Calculated properties

According to DFT-r2SCAN, the point defect Cd_Al (next to 9 Al and 3 Mo) in MoAl5 (space group P-1) (1 in 30) has an average DOS within approximately ±0.4 eV of the Fermi level of 0.204 states/eV per atom.

At the SevenNet-0 (machine-learned potential) level, the (001) surface of rock-salt VC (space group Fm-3m) (16.5 Å film) shows a surface energy γ of 1.46 J m-2. When VC (Fm-3m) is measured, the mean surface energy is 1.35 J/m².

According to MACE-MPA-0 (machine-learned potential), CuZn (10-10) (space group R-3m) (3.8 Å film) has a surface energy γ of 1.00 J m-2.

At the DFT-r2SCAN level, SnSi5Ge5C (space group Pm) shows a mean nearest-neighbour (NN) distance of germanium for a coordination number of 4 of 2.429 Å and a mean nearest-neighbour (NN) distance of carbon for a coordination number of 4 of 2.083 Å.

At the DFT-r2SCAN level, TaW (0 1 0) (space group P2/m) (6.8 Å film) shows a workfunction of 4.85 eV.

According to DFT-r2SCAN, a (001) slab of LiZn (about 7 Å thick, with Mg for the outermost Li) (remark: doubtful) has an average DOS within approximately ±0.2 eV of the Fermi level of 0.288 states/eV per atom.

At the DFT-PBE level, orthorhombic MgSiN2 (1 0 0) (space group Pna2_1) (10.6 Å film) shows a surface energy γ of 1.84 J m-2.

According to PET-OMAD-S (machine-learned potential), Na2SrGeS4 (space group I-42m) (remark: doubtful: the cell is unstable against strain in DFT) has a c11 of 65.56 GPa, a c12 of 11.90 GPa, a c13 of 18.44 GPa, a c33 of 58.29 GPa and a c44 of 7.05 GPa.

At the HSE06@PBE level, Li3GaAl2O6 (space group C2/m) shows a theoretical widest gap in the density of states around E_F of 6.990 eV and a theoretical highest occupied to lowest unoccupied eigenvalue gap of 6.990 eV.

According to DFT-PBE, LaAlO3 (1 0 0) (space group I4/mcm) (8.1 Å film) has an ionisation energy of 6.07 eV.

According to r2SCAN0, BaSrTi2O6 (space group Fm-3m) has a theoretical E_gap of 4.35 eV. Experimentally, Ba0.5Sr0.5TiO3 (alloy, Pm-3m) has an optical gap of 3.96 eV (film).

At the PBEsol+D3(BJ) level, the neutral point defect V_As (next to 3 Al and 1 Ga) in ordered Ga0.25Al0.75P0.25As0.75 (space group Pm) (32-atom cell, from the pure elements) (remark: doubtful: it includes the strain energy of another functional's geometry) shows an energy of formation of 3.74 eV.

At the PBE+D3(BJ) level, ordered MoSe1.75S0.25 (space group R3m) shows a theoretical lowest direct bandgap of 1.257 eV.

According to PBE+D3(BJ), ordered Mg0.6Zn0.4O (0 0 1) (space group Immm) (7.5 Å film) (remark: doubtful: it includes the strain energy of another functional's geometry) has a surface energy γ of 2.55 J m-2.

According to DFT-PBE, the (010) surface of ScInN2 (space group Pmmn) (9.0 Å film) has a theoretical lowest direct bandgap of 2.014 eV.

According to LDA (VWN), ordered Zr0.5Ti0.5N (1 1 0) (space group P4/mmm) (8.8 Å film) has a theoretical E_gap of 0.00 eV.

According to DFT-r2SCAN, FeB-type ZrSi (under -0.75% of biaxial strain in the (010) plane) has an average DOS within approximately ±0.4 eV of the Fermi level of 0.288 states/eV per atom.

At the rev-vdW-DF2 level, a sheet of orthorhombic PdS2 (space group Pbca) (1 layer) shows an ionisation energy of 5.77 eV.

According to DFT-PBEsol, an isolated sheet of WSe2 has a unit-cell edge length a of 3.268 Å, an average nearest-neighbour interatomic distance of 2.523 Å, a distance between the outermost atomic planes of 3.350 Å and a mean nearest-neighbour (NN) distance of tungsten for a coordination number of 6 of 2.523 Å.

At the WC level, MnP-type PdSi (space group Pnma) shows a volume per atom of 14.8 Å³ per atom. Measurements on it find a volume of 14.65 Å³/atom (diffraction).

At the DFT (LDA) level, hexagonal GeO2 (0001) (9.4 Å film) shows an ionisation energy of 8.40 eV.

At the DFT-PBEsol level, the (001) surface of B20 NiSi (space group P213) (11.2 Å film) shows a workfunction of 4.78 eV. Measurements on NiSi (Pnma) find a work function of 4.84 eV.

At the BLYP level, the point defect Al_Pt in PtPd2NiSi2 (space group P-4m2) (1 in 4) (remark: doubtful: it includes the strain energy of another functional's geometry) shows a substitution energy E_sub of 0.90 eV.

At the DFT-r2SCAN level, ordered Ta0.5Nb0.5C (11-20) (space group P-6m2) (7.4 Å film) shows a workfunction of 4.07 eV.